Computed values

| compound | symmetry | case | method | remark | result | experiment |
|---|---|---|---|---|---|---|
| CaCdO2 | R-3m | - | DFT-HSE06 | - | calculated lowest direct bandgap 3.92 eV; D_calc 5.75 g/cm^3; energy relative to the most stable decomposition products 2 meV/atom | Cd0.5Ca0.5O (alloy, Fm-3m): optical gap = 2.83 eV |
| KNdO2 | R-3m, rhombohedral | - | DFT-HSE06 | 4f levels left out | calculated lowest direct bandgap 5.22 eV; calculated band gap with SOC 5.10 eV | - |
| MgHg2Te3 | Cc | - | DFT-r2SCAN | - | V/N 34.8 Å^3/atom | - |
| ErFe4Al8 | I4/mmm, tetragonal | - | DFT-r2SCAN | 4f moments left out | largest site-resolved magnetic moment 1.98 μB; spontaneous magnetization 0.43 T; modulus of the electron spin polarization P(EF) 45 %; energy advantage of parallel spin alignment over the best alternative arrangement 4 meV per magnetic atom | - |
| Ba8In2Ga | C2/m, monoclinic | - | DFT-r2SCAN | - | largest site-resolved magnetic moment 0.31 μB; spontaneous magnetization 0.02 T; modulus of the electron spin polarization P(EF) 81 % | - |
| HoZnAsO | P4/nmm | - | r2SCAN+rVV10 | - | formation energy from the elements -2.08 eV/atom | - |
| CdGaAsS(11-20) | R3m, rhombohedral | - | DFT-r2SCAN | - | E_vac − E_VBM 5.59 eV | - |
| Sc2SiTe | R-3m, rhombohedral | - | DFT-r2SCAN | - | bulk modulus 72 GPa | - |
| CaNb6O16 | Amm2, orthorhombic | - | r2SCANh, of the electrons alone, at long wavelengths | - | linear birefringence 0.320; refractive index 2.297 | - |
| LaMg5Ga2 | Immm | (103) surface | DFT-r2SCAN | - | surface energy per unit area 0.87 J/m2 | - |
| Ba3SiO5 | I4/mcm, tetragonal | - | DD-r2SCANH with spin-orbit coupling | - | calculated bandgap energy 6.20 eV | - |
| Cs2Th3Te6 | C2/m, monoclinic | - | r2SCAN+rVV10 | - | net magnetization 0.00 μB per atom | - |
| Pd8AuTe2 | C2/m, monoclinic | - | DFT-r2SCAN | - | D_calc 11.65 g/cm^3; energy relative to the most stable decomposition products 9 meV/atom; energy of cohesion 3.92 eV/atom; N(EF) 0.47 per eV per atom | - |
| TiMo3Mn2B4 | Amm2, orthorhombic | - | DFT-r2SCAN | - | calculated bandgap energy 0.00 eV | - |
| MgPdTe | F-43m | - | DFT-HSE06 | - | calculated bandgap energy 0.00 eV | - |
| delafossite CuFeO2 | R-3m | - | r2SCAN+U | without scattering by spins | r2SCAN+U phonon thermal conductivity in the a direction at 300 K from Boltzmann transport theory 17.14 W/m-K; lattice thermal conductivity along the b axis at 300 K (BTE, r2SCAN+U) 17.14 W/m-K; r²SCAN+U Boltzmann transport lattice thermal conductivity κ_lat along [001] at 300 K 32.56 W/m-K; r2SCAN+U Boltzmann-transport lattice thermal conductivity κl along the highest-κ direction at 300 K 32.56 W/m-K; r2SCAN+U BTE mean phonon thermal conductivity at 300 K neglecting phonon-isotope scattering 22.59 W/m-K | thermal conductivity = 6 W/(m K) (304 K), thermal conductivity = 8.6 W/(m K) (301 K) |
| MnAl3 | I4/mmm, tetragonal | - | r2SCAN, with independent particles | - | optical constant k of the film at 365 nm 3.38; n (film, λ = 365 nm) 2.70 | - |
| RbHfTe2 | R-3m, rhombohedral | no spin | DFT-r2SCAN | - | bulk modulus 38 GPa | - |
| TiSnO4 | Cmmm, orthorhombic | - | r2SCAN+rVV10 | - | formation energy from the elements -2.64 eV/atom | - |
| Zr3VFe8 | R3m, rhombohedral | - | DFT-r2SCAN | - | largest site-resolved magnetic moment 2.51 μB; spontaneous magnetization 0.89 T; modulus of the electron spin polarization P(EF) 25 %; energy advantage of parallel spin alignment over the best alternative arrangement -50 meV per magnetic atom | - |
| Cr2B | I4/mcm | - | DFT-r2SCAN | - | D_calc 6.88 g/cm^3; energy relative to the most stable decomposition products 66 meV/atom; energy of cohesion 4.61 eV/atom; N(EF) 0.71 per eV per atom | density = 6.53 g/cm³ (tetragonal) |
| Cs2AgSbBr6 double perovskite(111) | - | - | r2SCAN+rVV10 | - | surface energy per unit area 0.23 J/m2 | - |
| Hf3SnO8 | P2, monoclinic | - | the RPA on the rivals' mixture (on r2SCAN's orbitals) | - | RPA energy relative to competing phases 27 meV/atom | - |
| Zn3In2Te6 | R3, rhombohedral | - | r2SCAN+rVV10 | - | V/N 31.5 Å^3/atom | - |
| In2V2O7 | C2/m, monoclinic | - | r2SCAN+U | - | Λ50 (r2SCAN+U phonon BTE, 300 K) 27.4 nm; four-phonon scattering fraction for heat-carrying modes at 300 K from the Boltzmann transport equation with r2SCAN+U 7.1 % | - |
| Ba3Sn2N2 | P21/m, monoclinic | - | DFT-r2SCAN | - | intrinsic (phonon-limited) resistivity along the easy transport direction at 300 K 19.86 μΩ·cm | - |
| AgGa5S8 | P-42m, tetragonal | - | an optimally tuned hybrid with spin-orbit coupling | - | calculated bandgap energy 2.87 eV | - |
| Bi6WO12 | R-3 | - | r2SCAN+rVV10 | - | D_calc 9.37 g/cm^3; energy relative to the most stable decomposition products 15 meV/atom; energy of cohesion 4.61 eV/atom | - |
| Magnéli phase V4O7 | - | - | HSEsol | - | calculated bandgap energy 1.38 eV | band gap = 0.15 eV |
| CuZn2AlS4 | I-4, tetragonal | - | r2SCAN+rVV10 | - | net magnetization 0.00 μB per atom | - |
| 1T-TiSe2 | P-3m1, trigonal | - | r2SCAN, from the optical spectrum | - | free-carrier plasma energy 1.96 eV | plasma energy = 0.992 eV (single crystal, in the basal plane, 300 K, Drude-Lorentz fit to infrared reflectance) |
| RbK2TbV2O8(0001) | P-3m1, trigonal | - | r2SCAN+rVV10 | - | surface energy per unit area 0.52 J/m2 | - |